Q: What does PET-OMAD-S (machine-learned potential) give for Sn3Hf3N8 (#174) (remark: without LO-TO splitting)?
A: The highest phonon wavenumber at q = 0 (without LO–TO splitting) is 793 1/cm.

Q: What does SevenNet-0 (machine-learned potential) give for ordered Mg0.2Zn0.8O (#119) (remark: without LO-TO splitting)?
A: The highest phonon wavenumber at q = 0 (without LO–TO splitting) is 590 1/cm.

Task: estimate the MACE-MPA-0 (machine-learned potential) result for ordered Mg0.5Zn0.5O (#160) ((0001) in-plane biaxial strain of +1.5%) (remark: without LO-TO splitting).
Answer: highest phonon wavenumber at q = 0 (without LO–TO splitting) 503 1/cm

Q: What does DFT (PBEsol) give for InSb-I ((001) in-plane biaxial strain of -1.5%) (remark: without LO-TO splitting)?
A: The highest phonon wavenumber at q = 0 (without LO–TO splitting) is 180 1/cm.
In experiments on unstrained InSb (zincblende, F-43m), the highest zone-centre phonon is 179.6 cm⁻¹ (300 K, polarized micro-Raman).

Q: What does DFT-LDA give for ordered In0.5Ga0.5P0.5As0.5 (#160) (remark: without LO-TO splitting)?
A: The highest phonon wavenumber at q = 0 (without LO–TO splitting) is 350 1/cm.

Q: What does PET-MAD-S 1.6 (machine-learned potential) give for rock-salt ScN (Fm-3m) (remark: without LO-TO splitting)?
A: The highest phonon wavenumber at q = 0 (without LO–TO splitting) is 363 1/cm.
As measured, ScN (Fm-3m) has a highest zone-centre phonon of 340.7 cm⁻¹ (film, spectroscopic ellipsometry).

Task: estimate the MACE-MPA-0+D3(BJ) (machine-learned potential) result for AlGa2LuO6 (#8) (remark: without LO-TO splitting).
Answer: highest phonon wavenumber at q = 0 (without LO–TO splitting) 806 1/cm

Task: estimate the DFT (PBE) result for Al2NP (#156) (remark: without LO-TO splitting).
Answer: highest phonon wavenumber at q = 0 (without LO–TO splitting) 632 1/cm

Task: estimate the DFT (PBE) result for Pb2SnTiO6 (R3m) (-1% biaxial strain in the (0001) plane) (remark: without LO-TO splitting).
Answer: highest phonon wavenumber at q = 0 (without LO–TO splitting) 756 1/cm

Task: estimate the PET-MAD-S 1.6 (machine-learned potential) result for ordered Ge0.5Si2.5N4 (#82) (remark: without LO-TO splitting).
Answer: highest phonon wavenumber at q = 0 (without LO–TO splitting) 949 1/cm

Task: estimate the PBE+D3(BJ)+SOC result for rock salt AgBr (#225) (remark: without LO-TO splitting).
Answer: highest phonon wavenumber at q = 0 (without LO–TO splitting) 88 1/cm
In experiments on AgBr (Fm-3m), the highest zone-centre phonon is 85 cm⁻¹ (25 K, far-infrared reflection).

Q: What does PBE+D3(BJ) give for ordered In0.25Ga0.75Te0.5Se0.5 (#156) (remark: without LO-TO splitting)?
A: The highest phonon wavenumber at q = 0 (without LO–TO splitting) is 277 1/cm.

Task: estimate the GFN1-xTB (tight binding) result for WS3 (#221) ((111) in-plane biaxial strain of -1.2%) (remark: without LO-TO splitting).
Answer: highest phonon wavenumber at q = 0 (without LO–TO splitting) 452 1/cm

Q: What does DFT (PBEsol) give for ordered Ba0.5Ca0.5TiO3 (#38) (remark: without LO-TO splitting)?
A: The highest phonon wavenumber at q = 0 (without LO–TO splitting) is 788 1/cm.

Q: What does SevenNet-0 (machine-learned potential) give for Sn2Co3Te2 (#166) (remark: without LO-TO splitting)?
A: The highest phonon wavenumber at q = 0 (without LO–TO splitting) is 310 1/cm.

Q: What does DFT-LDA give for Mo3InTe3 (P63/m) (remark: without LO-TO splitting)?
A: The highest phonon wavenumber at q = 0 (without LO–TO splitting) is 274 1/cm.

Q: What does GFN1-xTB (tight binding) give for GeSi2 (#119) (remark: without LO-TO splitting)?
A: The highest phonon wavenumber at q = 0 (without LO–TO splitting) is 433 1/cm.

Task: estimate the MACE-MPA-0+D3(BJ) (machine-learned potential) result for β-GaS (remark: without LO-TO splitting).
Answer: highest phonon wavenumber at q = 0 (without LO–TO splitting) 356 1/cm
In experiments on it, the highest zone-centre phonon is 360.7 cm⁻¹ (β, 298 K, A1g mode, Raman).

Q: What does r2SCAN meta-GGA give for InLiO2 (#194) (remark: without LO-TO splitting)?
A: The highest phonon wavenumber at q = 0 (without LO–TO splitting) is 917 1/cm.

Q: What does PET-MAD-S 1.6 (machine-learned potential) give for a freestanding sheet of ordered Sn0.5Ge0.5O2 (remark: without LO-TO splitting)?
A: The highest phonon wavenumber at q = 0 (without LO–TO splitting) is 633 1/cm.

Q: What does AM05 give for CuO (#131) (uniaxial strain ε = +2% along [110]) (remark: without LO-TO splitting)?
A: The highest phonon wavenumber at q = 0 (without LO–TO splitting) is 547 1/cm.
Measurements on unstrained CuO (monoclinic (tenorite), C2/c) find a highest zone-centre phonon of 625 cm⁻¹ (powder, 300 K, Raman spectroscopy).

Q: What does GFN1-xTB (tight binding) give for In6P5As (#6) (remark: without LO-TO splitting)?
A: The highest phonon wavenumber at q = 0 (without LO–TO splitting) is 341 1/cm.

Task: estimate the EAM (force field) result for NiPdCo6 (#6) (remark: without LO-TO splitting).
Answer: highest phonon wavenumber at q = 0 (without LO–TO splitting) 307 1/cm

Task: estimate the r2SCAN meta-GGA result for Ti2AlCuO6 (#146) ((0001) in-plane biaxial strain of -2.25%) (remark: without LO-TO splitting).
Answer: highest phonon wavenumber at q = 0 (without LO–TO splitting) 759 1/cm